First-principles data

Cr3 Na4 O14 U1 (#2) by r²SCAN -> elastic constant (C44) 13.7 GPa, elastic constant (C55) 19.8 GPa, elastic constant (C66) 13.7 GPa, elastic constant (C14) -1.0 GPa, elastic constant (C15) 3.5 GPa, elastic constant (C16) -2.1 GPa
InTe (R3m) by r2SCAN+rVV10 -> computed least direct gap slope with log volume 0.20 eV, hydrostatic bulk modulus 21.1 GPa; vs experiment: InTe (I4/mcm): bulk modulus 28.7 GPa (high-pressure diffraction)
Pd3ZnSb8 (R-3) by r²SCAN -> electrons per atom (filled shells, Pd 4d) 9.2, band centre from the Fermi level (filled shells, Pd 4d) -3.84 eV, electrons per atom (filled shells, Zn 3d) 9.9, band centre from the Fermi level (filled shells, Zn 3d) -7.50 eV, electrons per atom (filled shells, Sb 5s) 1.8, band centre from the Fermi level (filled shells, Sb 5s) -9.23 eV
Mn2Co (Pnma) by r²SCAN -> mean Bader basin volume (Mn) 12.2 Å³, mean Bader basin volume (Co) 13.7 Å³
CsGe (I41/acd) by r²SCAN -> bulk modulus 15 GPa
LaPaGe2O8 (I-4m2) by r2SCAN + SOC -> valence spin splitting 0.00 meV, conduction spin splitting 41 meV
CaLa2Pd4Ge3 (P-4m2) by r²SCAN -> bulk modulus 91 GPa
Mn2 Na2 Se6 Ti1 (#12) by r²SCAN -> nearest neighbours (Mn–Se) 2.51 Å, nearest neighbours (Ti–Se) 2.53 Å, nearest neighbours (Na–Se) 2.93 Å
calcium ferrite-type SrSc<sub>2</sub>O<sub>4</sub> by r²SCAN -> mean Bader basin volume (Sr) 15.2 Å³, mean Bader basin volume (Sc) 8.5 Å³, mean Bader basin volume (O) 13.8 Å³
Tl8Bi (I4/mmm) by r²SCAN -> width of hyperbolic range 0.00 eV, mean interband ε2 from 800 to 2500 nm 53
Cu1 F6 K1 Rb1 (#149) by r2SCAN shifted to the HSE06 gap -> refractive index at 589 nm (across c) 1.75, refractive index at 589 nm (along c) 1.94
VMn2As (Fm-3m) by r²SCAN -> volume 14 Å³/atom
Bi1 Pd1 Ti2 (#164) by r2SCAN+rVV10 -> plasma frequency 2.32 eV, rms Fermi velocity 2.63 ×10⁵ m/s, resistivity times mean free path 27.7 ×10⁻¹⁶ Ω m², lowest plasma frequency 2.28 eV, highest plasma frequency 2.40 eV, resistivity times mean free path along best axis 26.7 ×10⁻¹⁶ Ω m²
Al3 Ba2 Pd4 (#64) by r²SCAN -> interband ε2 (0.5 eV) 79, interband ε2 (0.75 eV) 46, interband ε2 (1 eV) 36, interband ε2 (1.25 eV) 26, interband ε2 (1.5 eV) 20, interband ε2 (2 eV) 12
In1 K3 O9 Pu2 (#164) by r2SCAN shifted to the HSE06 gap -> computed onset above band gap 0.33 eV, onset of direct absorption at 10 per μm 2.77 eV, direct absorption at 589 nm 0.00 per μm, efficiency of an ideal solar cell 0.5 μm thick by direct absorption 7.6 %
Ge6 Ir6 La1 (#191) by r²SCAN -> absorption of a small sphere in water (400 to 700 nm) 14 μm²/μm³, absorption of a small sphere in water (700 to 1350 nm) 2.9 μm²/μm³
Ba1 Ga2 Sn3 (#191) by r²SCAN -> volume 28 Å³/atom
Ac5Ta2O12 (C2/m) by r²SCAN -> hole mass (along b) 4.8 m_e
Cl6 Pb1 Sn1 (#148) by r2SCAN+rVV10 -> computed least direct gap with spin-orbit coupling 2.94 eV
Lu1 Na1 O8 Se2 (#12) by r²SCAN -> nearest neighbours (Se–O) 1.60 Å, nearest neighbours (Lu–O) 2.17 Å, nearest neighbours (Na–O) 2.35 Å
Ba2LaInSe5 (Cmc21) by r2SCAN+rVV10 shifted to the HSE06 gap -> refractive index at 589 nm (along a) 2.81, refractive index at 589 nm (along b) 2.65, refractive index at 589 nm (along c) 2.80
Al5 Co4 Nb1 (#123) by r²SCAN -> bulk modulus 173 GPa
Cl8 Fe2 Os1 (#1) by HSE06 -> computed least direct gap 1.25 eV
Al5 Co1 Zr1 (#123) by r²SCAN -> shear modulus 87.6 GPa, Young's modulus 212 GPa, Poisson ratio 0.21, density 4.24 g/cm³, hydrostatic bulk modulus 121 GPa, universal anisotropy index 0.09
Ag5 In1 (#38) by r²SCAN -> energy of formation 0.0 eV/atom
Au4 Ga7 Mg3 (#12) by r²SCAN -> states at Fermi level with spin-orbit coupling 0.29 per eV per atom
Ir1 La2 Ni3 Si4 (#99) by r²SCAN -> width of hyperbolic range 0.00 eV, mean interband ε2 from 800 to 2500 nm 38
Al3 Ba4 Ge5 (#187) by r²SCAN -> volume 28 Å³/atom
Cu1 In2 Pd4 Sr1 (#166) by r²SCAN -> interband ε2 (3 eV) 7.0, interband ε2 (5 eV) 4.1
BiSe2 (C2/m) by r2SCAN+rVV10 -> electrons per atom (filled shells, Bi 6s) 1.9, band centre from the valence band top (filled shells, Bi 6s) -10.44 eV, electrons per atom (filled shells, Bi 6p) 2.4, electrons per atom (filled shells, Se 4p) 4.4, band centre from the valence band top (filled shells, Se 4p) -2.54 eV
Ag1 Ca1 Cl6 Mn1 (#163) by r2SCAN+U -> plasma frequency 1.19 eV, rms Fermi velocity 2.44 ×10⁵ m/s, resistivity times mean free path 88.9 ×10⁻¹⁶ Ω m², lowest plasma frequency 1.03 eV, highest plasma frequency 1.46 eV, resistivity times mean free path along best axis 63.5 ×10⁻¹⁶ Ω m²
Ca1 Ni1 O7 P2 (#2) by HSE06 -> computed least direct gap 5.52 eV